Calculated properties

Q: What does r2SCAN give for Sc2TcSi2 (space group P4/mbm, tetragonal)?
A: The magnetization M is 0.0 μB per atom.

Q: What does r2SCAN, with a whole hole give for alpha-sodium ferrite (space group R-3m, rhombohedral)?
A: The σ_abs at the first O K-edge XAS peak (FCH) is 0.382 Mb, the energy of the first absorption maximum at the oxygen K edge in the full-core-hole (FCH) approximation is 529.69 eV, the first-inflection energy of the oxygen K absorption edge with a full 1s core hole is 529.0 eV and the energy of the strongest O K-edge peak (full core hole) is 538.1 eV.

Q: What does PBEsol give for a Sm3NiSi2(201) slab (space group Pnma, orthorhombic) (no spin)?
A: The specific surface energy is 1.2 J m⁻².

Q: What does HSE06+D3 give for Ag2BeGeTe4 (space group I-4, tetragonal)?
A: The formation energy is -0.2 eV per atom.

Q: What does r2SCAN+rVV10 give for Ba3AlSb3 (space group Cmce, orthorhombic)?
A: The magnetization M is 0.0 μB per atom.

Task: estimate the r2SCAN, from the optical spectrum result for CaCuIn2 (space group Cmcm, orthorhombic).
Answer: plasma frequency of the Drude term 4.55 eV

Q: What does r2SCAN give for La2Cu15Al2 (space group R-3m, rhombohedral)?
A: The ρ_calc is 7.82 g/cc, the ΔE vs. competing phases is 48 meV per atom, the E_coh is 4.01 eV per atom and the DOS(EF) is 0.56 per eV per atom.

Q: What does r2SCAN give for a Ni7PtGe8(1-10) slab (space group P-1, triclinic) (no spin) (remark: perhaps lowered by a distortion)?
A: The specific surface energy is 1.3 J m⁻².

Q: What does r2SCAN+DMFT at 600 K with a fixed double counting, paramagnetic, with an assumed rate for phonons give for HoFe4Ge2 (space group P42/mnm, tetragonal)?
A: The dc resistivity ρ at T = 600 K (DMFT) is 170 uOhm cm.

Q: What does PBE0 give for cesium tetrafluoroarsenite (space group P21, monoclinic)?
A: The formation energy is -2.5 eV per atom.

Q: What does anisotropic Eliashberg theory in r2SCAN give for ScOsB2 (space group Pnma)?
A: The Tc within anisotropic Migdal-Eliashberg theory at the r2SCAN level is 3.2 K.
In experiments on it, the superconducting temperature is 1.34 K (B2LuRu type).

Q: What does Boltzmann equation in r2SCAN give for InAlN2 (space group Pmc21, orthorhombic)?
A: The off-diagonal fraction κOD/κL at 300 K (BTE, r2SCAN) is 0.08 %, the ratio of largest to smallest principal lattice thermal conductivity at 300 K from the phonon Boltzmann equation at the r²SCAN level is 1.56, the lowest principal lattice thermal conductivity at 300 K from the phonon Boltzmann equation with r2SCAN force constants is 62.57 W/m·K, the average phonon broadening relative to mode frequency at 300 K from the BTE with the r2SCAN functional is 0.38 % and the directionally averaged lattice contribution to the thermal conductivity at 300 K (DFT, r2SCAN) is 75.29 W/m·K.

Q: What does r2SCAN+rVV10 give for BaMg2Se3 (space group Immm, orthorhombic)?
A: The V/N is 26 A^3/atom.

Task: estimate the r2SCAN result for Ca3Pd7Si4 (space group C2/m, monoclinic).
Answer: magnetization M 0.0 μB per atom

Task: estimate the HSE06 result for InGaN2 (space group Pmc21, orthorhombic).
Answer: calculated VBM–CBM gap 1.6 eV
In experiments on In0.5Ga0.5N (alloy, wurtzite, P63mc), the band gap is 1.75 eV (film, 295 K, optical absorption).

Task: estimate the r2SCAN+rVV10 with the gap of HSE06, with independent particles result for K2AuBi (space group Cmcm, orthorhombic).
Answer: largest principal value of the long-wavelength refractive index n∞ 3.26 and effective single-oscillator energy 2.9 eV

Task: estimate the r2SCAN result for Mn2Co5SiB2 (space group P4/mbm, tetragonal).
Answer: magnetization M 1.0 μB per atom

Q: What does r2SCAN give for NaCl-type gallium monotelluride?
A: The shear modulus of elasticity is 23 GPa and the Young's modulus of elasticity is 61 GPa.

Q: What does r2SCAN give for an Ag3ZnIn(010) slab (space group P-1, triclinic)?
A: The work function is 4.5 eV.

Task: estimate the Boltzmann equation in the hybrid HSE06 result for BaMnTeO6 (space group P312, trigonal) (remark: without scattering by spins).
Answer: max-to-min anisotropy ratio of the phonon thermal conductivity at 300 K from HSE06 BTE calculations 2.28, lowest directional lattice thermal conductivity at 300 K from the Boltzmann transport equation with HSE06 4.42 W/m·K and Tr(κph)/3 at 300 K at the HSE06 level 8.2 W/m·K

Q: What does r2SCAN+U give for PbNi(BO3)2 (space group R-3)?
A: The magnetization M is 0.0 μB per atom.

Task: estimate the r2SCAN with the gap of HSE06, with independent particles result for Ba4Nb2O9 (space group P63/m, hexagonal).
Answer: k_film(532 nm) 0.00 and n (film, λ = 532 nm) 1.99

Task: estimate the r2SCAN result for the (111) surface of LiLu4Ge4 (space group Pnma).
Answer: specific surface energy 1.3 J m⁻²

Q: What does r2SCAN give for a NaInCl3(10-17) slab (space group R3, rhombohedral) (remark: perhaps lowered by a distortion)?
A: The specific surface energy is 0.1 J m⁻².

Task: estimate the HSE06 result for yttrium diselenide (space group C2/m, monoclinic).
Answer: calculated VBM–CBM gap 1.8 eV

Q: What does a model fitted to full electron-phonon transport (PBEsol, on bands fitted to HSE06's, with spin-orbit coupling) give for CsAuTe (space group Pmma) (carriers: electrons)?
A: The optimal orientation-averaged n-type S²σ from a model fitted to full e-ph matrix elements is 8.2 μW/(cm K²).

Task: estimate the r2SCAN result for MnGaAl2 (space group I4/mmm, tetragonal).
Answer: magnetization M 0.0 μB per atom

Q: What does r2SCAN+rVV10 give for Ca2HgCdS4 (space group I-42m, tetragonal)?
A: The magnetization M is 0.0 μB per atom.

Q: What does r2SCAN give for Ti7Ni6 (space group R-3m, rhombohedral)?
A: The compression modulus is 164 GPa.

Task: estimate the the Boltzmann equation for a metal (r2SCAN, scaled by Ziman's formula, with PBEsol's spin-orbit correction) result for Ta2W (space group I4/mmm, tetragonal).
Answer: phonon-limited electrical resistivity at 77 K from the Ziman formula 1.99 uOhm cm

Task: estimate the r2SCAN+rVV10 result for a Sr6Nb2O11(012) slab (space group P1, triclinic).
Answer: specific surface energy 1.2 J m⁻²

Q: What does r2SCAN+rVV10 give for dibismuth tetroxide (space group C2/c, monoclinic)?
A: The compression modulus is 93 GPa.